compound	symmetry	system	experiment	theory	remark	result
Sc4ZrTiO2	P-3m1	2 + 2 superlattice	-	SevenNet-l3i5 (machine-learned potential)	doubtful: it relaxed to a cell whose proportions differ from the given one's by over 8%	V/N 16.4 Å³ per atom
Fe<sub>4</sub>Co<sub>2</sub>MnNi	Pmmm	SL with (m, n) = (1, 1)	-	DFT-PBEsol	doubtful	ΔE<sub>f</sub> 0.02 eV atom⁻¹
TiNi<sub>5</sub>	Cmmm	-	-	DFT-PBEsol	-	ΔE<sub>f</sub> -0.32 eV atom⁻¹
Ti<sub>2</sub>CrWMn<sub>2</sub>	P4mm	SL with (m, n) = (1, 1)	-	SCAN+rVV10	-	density of electronic states g(E) within roughly 0.4 eV on either side of the Fermi level 0.568 states/eV per atom
RuB2	Pmmn	-	a = 2.865 Å (neutron powder diffraction, on the paper's own axes), density 7.567 g/cm³ (X-ray)	DFT-r2SCAN	-	lattice parameter a 2.870 Å; b 4.646 Å; unit-cell edge length c 4.040 Å; volumetric mass density 7.564 g/cm³; ⟨d<sub>NN</sub>⟩ 1.933 Å; mean bond length at the B site for 3-fold coordination 1.862 Å
nickel monoxide (NiO)	P4<sub>2</sub>/mmc	-	NiO (Fm-3m): volume 9.08 Å³/atom (diffraction)	WC	-	V/N 9.6 Å³ per atom
GeSe2	P21/c	-	-	rev-vdW-DF2	-	V/N 27.4 Å³ per atom
V<sub>4</sub>C<sub>2</sub>SnGe	P-6m2	SL with (m, n) = (1, 1)	-	DFT-r2SCAN	-	V/N 12.6 Å³ per atom